1. BrINa4O (I4mm, tetragonal): SevenNet-l3i5 (machine-learned potential) G_VRH 11.56 GPa, isotropic Young's modulus in the Voigt–Reuss–Hill (VRH) scheme 29.26 GPa, stiffness matrix element C11 41.39 GPa, stiffness matrix element C12 11.66 GPa, stiffness matrix element C13 12.60 GPa, stiffness matrix element C33 32.02 GPa
2. BiSSbSe2 (C2/m, monoclinic): SevenNet-0+D3(BJ) (machine-learned potential) G_VRH 13.62 GPa, isotropic Young's modulus in the Voigt–Reuss–Hill (VRH) scheme 36.69 GPa, maximum phonon frequency at Γ (simulation cell) 239.5 cm^-1, Hill-averaged Poisson ratio 0.347
3. FeRuRhGe (F-43m): MACE-MPA-0 (machine-learned potential) G_VRH 79.99 GPa, isotropic Young's modulus in the Voigt–Reuss–Hill (VRH) scheme 215.9 GPa, stiffness matrix element C11 305.0 GPa, stiffness matrix element C12 206.1 GPa, stiffness matrix element C44 110.5 GPa, Hill-averaged Poisson ratio 0.349
4. Hf2MgPd3 (P4/mmm, tetragonal): PET-OMat-S (machine-learned potential) G_VRH 28.11 GPa, isotropic Young's modulus in the Voigt–Reuss–Hill (VRH) scheme 77.09 GPa, stiffness matrix element C11 119.7 GPa, stiffness matrix element C12 99.05 GPa, stiffness matrix element C13 85.04 GPa, stiffness matrix element C33 122.1 GPa
5. ordered Cs0.5Rb0.5CdP (P4mm, tetragonal): PET-MAD-S 1.6+D3(BJ) (machine-learned potential) G_VRH 17.58 GPa, isotropic Young's modulus in the Voigt–Reuss–Hill (VRH) scheme 43.73 GPa, stiffness matrix element C11 64.33 GPa, stiffness matrix element C12 11.40 GPa, stiffness matrix element C13 17.15 GPa, stiffness matrix element C33 39.64 GPa
6. Hf3MoRu2 (P4/mmm): HSE12s G_VRH 81.31 GPa, isotropic Young's modulus in the Voigt–Reuss–Hill (VRH) scheme 214.6 GPa, stiffness matrix element C11 312.9 GPa, stiffness matrix element C12 177.6 GPa, stiffness matrix element C13 114.2 GPa, stiffness matrix element C33 349.6 GPa
7. cotunnite (Cl2Pb), pressurized to 4 GPa: r²SCAN G_VRH 16.76 GPa, isotropic Young's modulus in the Voigt–Reuss–Hill (VRH) scheme 45.52 GPa, Hill-averaged Poisson ratio 0.358, polycrystalline longitudinal elastic wave velocity vl 3.443 km/s, vt (polycrystal) 1.618 km/s [measured: Cl2Pb (orthorhombic, Pnma) at ambient pressure: shear modulus 10.24 GPa (298 K, Hill average of single-crystal constants, Brillouin scattering elastic constants), Poisson's ratio 0.342 (single crystal, 298 K, isotropic Hill average from single-crystal elastic constants, Brillouin scattering), longitudinal speed of sound 2.698 km/s (single crystal, 298 K, isotropic Hill average from single-crystal elastic constants, Brillouin scattering), transverse speed of sound 1.323 km/s (298 K, isotropic Hill average from single-crystal constants, Brillouin scattering elastic constants)]
8. InSb3STe5 (Pm): MACE-MPA-0+D3(BJ) (machine-learned potential) G_VRH 15.48 GPa, isotropic Young's modulus in the Voigt–Reuss–Hill (VRH) scheme 39.71 GPa, Hill-averaged Poisson ratio 0.282
9. BaTiNb2O8 (C2/m): GGA-PBEsol G_VRH 25.58 GPa, isotropic Young's modulus in the Voigt–Reuss–Hill (VRH) scheme 64.17 GPa, Hill-averaged Poisson ratio 0.254, polycrystalline longitudinal elastic wave velocity vl 4.302 km/s, vt (polycrystal) 2.470 km/s
10. CsLiS (P6_3/mmc, hexagonal): GGA-PBEsol G_VRH 17.50 GPa, isotropic Young's modulus in the Voigt–Reuss–Hill (VRH) scheme 43.03 GPa, stiffness matrix element C11 50.70 GPa, stiffness matrix element C12 15.13 GPa, stiffness matrix element C13 13.67 GPa
11. LaSeTeY (R3m, rhombohedral): PET-MAD-S 1.6 (machine-learned potential) G_VRH 27.25 GPa, isotropic Young's modulus in the Voigt–Reuss–Hill (VRH) scheme 71.51 GPa, stiffness matrix element C11 99.52 GPa, stiffness matrix element C12 37.98 GPa, stiffness matrix element C13 52.58 GPa, stiffness matrix element C33 85.38 GPa
12. Li2PTl (Fm-3m, cubic): GGA-PBEsol G_VRH 19.34 GPa, isotropic Young's modulus in the Voigt–Reuss–Hill (VRH) scheme 50.78 GPa, stiffness matrix element C11 96.98 GPa, stiffness matrix element C12 19.28 GPa, stiffness matrix element C44 11.63 GPa, Hill-averaged Poisson ratio 0.313
13. Cu4InLa (Cmmm, orthorhombic): PET-OMAD-S (machine-learned potential) G_VRH 31.52 GPa, isotropic Young's modulus in the Voigt–Reuss–Hill (VRH) scheme 84.91 GPa, Hill-averaged Poisson ratio 0.347, polycrystalline longitudinal elastic wave velocity vl 4.029 km/s, vt (polycrystal) 1.952 km/s, θD from elastic constants 254.0 K
14. ordered GaP0.5As0.375Sb0.125 (P3m1, trigonal): GFN1-xTB (tight binding) G_VRH 26.63 GPa, isotropic Young's modulus in the Voigt–Reuss–Hill (VRH) scheme 69.98 GPa, stiffness matrix element C11 97.46 GPa, stiffness matrix element C12 56.36 GPa, stiffness matrix element C13 31.23 GPa, stiffness matrix element C33 132.6 GPa
15. ZnAlAsSe (R3m): PET-OMAD-S (machine-learned potential) G_VRH 32.95 GPa, isotropic Young's modulus in the Voigt–Reuss–Hill (VRH) scheme 84.56 GPa, stiffness matrix element C11 115.4 GPa, stiffness matrix element C12 43.10 GPa, stiffness matrix element C13 35.81 GPa, stiffness matrix element C33 125.2 GPa
16. CaNiGa6 (P4/mmm): MACE-MPA-0 (machine-learned potential) G_VRH 30.23 GPa, isotropic Young's modulus in the Voigt–Reuss–Hill (VRH) scheme 77.54 GPa, stiffness matrix element C11 100.8 GPa, stiffness matrix element C12 28.99 GPa, stiffness matrix element C13 42.66 GPa, stiffness matrix element C33 107.2 GPa
17. AgAu (R-3m, rhombohedral): PET-OMAD-S (machine-learned potential) G_VRH 35.05 GPa, isotropic Young's modulus in the Voigt–Reuss–Hill (VRH) scheme 96.93 GPa, Hill-averaged Poisson ratio 0.383, polycrystalline longitudinal elastic wave velocity vl 3.495 km/s, vt (polycrystal) 1.523 km/s, θD from elastic constants 200.1 K
18. A15 SnZr3 (Pm-3n, cubic): PET-OMAD-S (machine-learned potential) G_VRH 32.56 GPa, isotropic Young's modulus in the Voigt–Reuss–Hill (VRH) scheme 87.67 GPa, stiffness matrix element C11 178.7 GPa, stiffness matrix element C12 53.42 GPa, stiffness matrix element C44 20.34 GPa, Hill-averaged Poisson ratio 0.346
19. MgScZr2 (Pmm2, orthorhombic): SevenNet-l3i5 (machine-learned potential) G_VRH 17.91 GPa, isotropic Young's modulus in the Voigt–Reuss–Hill (VRH) scheme 48.41 GPa, Hill-averaged Poisson ratio 0.352, polycrystalline longitudinal elastic wave velocity vl 4.179 km/s, vt (polycrystal) 1.999 km/s, θD from elastic constants 234.3 K
20. CaCd2K2Te4 (C2/m, monoclinic): MACE-MPA-0 (machine-learned potential) G_VRH 8.37 GPa, isotropic Young's modulus in the Voigt–Reuss–Hill (VRH) scheme 21.56 GPa, Hill-averaged Poisson ratio 0.288, polycrystalline longitudinal elastic wave velocity vl 2.552 km/s, vt (polycrystal) 1.392 km/s, θD from elastic constants 139.4 K
21. AgAlCu2 (P4/mmm, tetragonal): PET-OMAD-S (machine-learned potential) G_VRH 38.87 GPa, isotropic Young's modulus in the Voigt–Reuss–Hill (VRH) scheme 105.7 GPa, stiffness matrix element C11 156.5 GPa, stiffness matrix element C12 96.27 GPa, stiffness matrix element C13 121.3 GPa, stiffness matrix element C33 142.9 GPa
22. 3C-CSi: r²SCAN G_VRH 204.6 GPa, isotropic Young's modulus in the Voigt–Reuss–Hill (VRH) scheme 471.9 GPa, total-energy difference E − E_P63mc -0.04 meV per atom, Hill-averaged Poisson ratio 0.154, estimated Vickers hardness (empirical correlation) 30.89 GPa [measured: shear modulus 192 GPa (zinc blende (3C, beta), quoted earlier experiment), Young's modulus 410 GPa (beta, ceramic, sintered), Poisson's ratio 0.19 (β), microindentation hardness 2500 kgf/mm², or 24.52 GPa (β, cubic)]
23. AlTaTi (P4/nmm, tetragonal): MACE-MPA-0 (machine-learned potential) G_VRH 49.87 GPa, isotropic Young's modulus in the Voigt–Reuss–Hill (VRH) scheme 132.6 GPa, stiffness matrix element C11 154.9 GPa, stiffness matrix element C12 114.8 GPa, stiffness matrix element C13 98.40 GPa, stiffness matrix element C33 251.3 GPa
24. CuNi2Y3 (P4/mmm, tetragonal): PET-OMat-S (machine-learned potential) G_VRH 32.40 GPa, isotropic Young's modulus in the Voigt–Reuss–Hill (VRH) scheme 85.61 GPa, stiffness matrix element C11 122.7 GPa, stiffness matrix element C12 58.92 GPa, stiffness matrix element C13 57.50 GPa, stiffness matrix element C33 124.4 GPa
25. Mn3Si (P6_3/mmc, hexagonal): r²SCAN (remark: not the ground state; doubtful) G_VRH 77.73 GPa, isotropic Young's modulus in the Voigt–Reuss–Hill (VRH) scheme 195.0 GPa, stiffness matrix element C11 227.1 GPa, stiffness matrix element C12 101.6 GPa, stiffness matrix element C13 63.95 GPa, stiffness matrix element C33 277.4 GPa
26. Hf2InN (R3m, rhombohedral): PET-OMat-S (machine-learned potential) G_VRH 81.40 GPa, isotropic Young's modulus in the Voigt–Reuss–Hill (VRH) scheme 204.6 GPa, total-energy difference E − E_P63/mmc 14.36 meV per atom, Hill-averaged Poisson ratio 0.257, polycrystalline longitudinal elastic wave velocity vl 4.573 km/s, vt (polycrystal) 2.617 km/s
27. Al2CuNiTi2Zn2 (P-4m2, tetragonal): SevenNet-l3i5 (machine-learned potential) G_VRH 23.15 GPa, isotropic Young's modulus in the Voigt–Reuss–Hill (VRH) scheme 65.21 GPa, stiffness matrix element C11 175.2 GPa, stiffness matrix element C12 70.59 GPa, stiffness matrix element C13 112.0 GPa, stiffness matrix element C33 126.5 GPa
28. Rh2TiY (P4/mmm, tetragonal): PET-OMat-S (machine-learned potential) G_VRH 46.03 GPa, isotropic Young's modulus in the Voigt–Reuss–Hill (VRH) scheme 123.9 GPa, stiffness matrix element C11 209.5 GPa, stiffness matrix element C12 78.91 GPa, stiffness matrix element C13 103.2 GPa, stiffness matrix element C33 216.1 GPa
29. c-S2Ti: PET-OMAD-S (machine-learned potential) G_VRH 28.49 GPa, isotropic Young's modulus in the Voigt–Reuss–Hill (VRH) scheme 71.65 GPa, stiffness matrix element C11 76.18 GPa, stiffness matrix element C12 35.72 GPa, stiffness matrix element C44 35.85 GPa, Hill-averaged Poisson ratio 0.257
30. As2GaSb (R-3m, rhombohedral): PET-MAD-S 1.6 (machine-learned potential) G_VRH 39.75 GPa, isotropic Young's modulus in the Voigt–Reuss–Hill (VRH) scheme 99.84 GPa, stiffness matrix element C11 119.1 GPa, stiffness matrix element C12 39.19 GPa, stiffness matrix element C13 45.21 GPa, stiffness matrix element C33 115.5 GPa
31. ordered In0.5Ga0.5S0.25Se0.75 (Cm, monoclinic): PET-OMat-S+D3(BJ) (machine-learned potential) G_VRH 17.25 GPa, isotropic Young's modulus in the Voigt–Reuss–Hill (VRH) scheme 43.33 GPa, Hill-averaged Poisson ratio 0.256
32. chalcopyrite CuGaS2 (I-42d): GGA-PBEsol G_VRH 37.99 GPa, isotropic Young's modulus in the Voigt–Reuss–Hill (VRH) scheme 99.54 GPa, stiffness matrix element C11 118.4 GPa, stiffness matrix element C12 71.46 GPa, stiffness matrix element C13 71.93 GPa, stiffness matrix element C33 119.0 GPa